Simulation summary

When α-GeTe (space group R3m) (-1.6% biaxial strain in the (10-10) plane) is calculated with PET-OMAD-S (machine-learned potential), the volume is 25.6 Å³ per atom. In the lab, unstrained GeTe (Fm-3m) shows a volume of 27.27 Å³/atom (diffraction).